First-principles data

compound & space group & system & experiment & theory & remark & result \\
\hline
stannite-type Cu$_2$S$_4$SiZn & - & - & - & r2SCAN & - & formation energy -0.68 eV atom⁻¹ \\
Mg17Zn9RuO27 & R3m & - & - & r2SCAN & - & shear modulus 101 GPa; elastic modulus (E) 254 GPa \\
Ba$_4$I$_3$In & P2/c & - & - & HSE06 & - & computed bandgap 0.00 eV \\
Se$_4$Sn$_3$Sr & R$\bar{3}$m & (01$\bar{1}$8) slab & - & r²SCAN+rVV10 & - & ionization potential 4.34 eV \\
B$_3$Co$_{10}$Fe & Fm$\bar{3}$m & B$_{\mathrm{i}}$ & - & r2SCAN & - & binding energy for single-B insertion -0.10 eV; relaxation volume Ω$_{rel}$ of an interstitial boron atom -0.2 Å^3; change in total magnetic moment of the cell on adding one B atom -5 Bohr magnetons \\
AuK$_3$Sn$_4$ & Pmmn & - & - & r2SCAN & - & volumetric mass density 4.41 g cm⁻³; energy above the convex hull of competing phases -41 meV per atom; atomisation energy per atom 2.74 eV atom⁻¹ \\
Fe3Al2Ge & P-3m1 & (0001) surface & - & r2SCAN & - & surface formation energy 1.57 J/m2 \\
Ag$_4$CdPm & F$\bar{4}$3m & - & - & r2SCAN & 4f moments left out & net spin moment 0.00 μB per atom \\
AlHfZn & Imma & (121) slab & - & PBEsol & - & surface formation energy 1.92 J/m2 \\
tetradymite-type Bi$_2$SeTe$_2$ & - & - & Bi2SeTe2 (alloy, R-3m): bulk modulus = 38.3 GPa (synchrotron powder diffraction) & r²SCAN+rVV10 & - & B$_0$ 30 GPa \\
Na2ZnP2O7 & P21/c & - & - & HSE06 & - & computed bandgap 6.14 eV \\
Cs$_2$O$_2$Pb & P$\bar{1}$ & (010) slab & - & r²SCAN+rVV10 & - & surface formation energy 0.29 J/m2 \\
Y2Si & Cmcm & - & - & PBEsol & - & formation energy -0.61 eV atom⁻¹ \\
Cu$_7$MoO$_{28}$Sr$_{16}$ & P1 & - & - & r²SCAN+U & - & volumetric mass density 5.32 g cm⁻³; energy above the convex hull of competing phases 44 meV per atom \\
La2PtCu & Pmc21 & - & - & r2SCAN & - & formation energy -0.72 eV atom⁻¹ \\
Ba$_8$Pt$_5$ & Amm2 & - & - & r2SCAN & - & shear modulus 13 GPa; elastic modulus (E) 34 GPa \\